With MACE-MPA-0 (machine-learned potential), we obtain for GaIn2N3 (P3m1, trigonal) a mean atomic volume of 14.7 Å3/atom.
With MACE-MPA-0 (machine-learned potential), we obtain for 8H-silicon carbide a mean atomic volume of 10.6 Å3/atom. As measured, SiC (P63mc) has a volume of 10.34 Å³/atom (8-layer polytype, diffraction).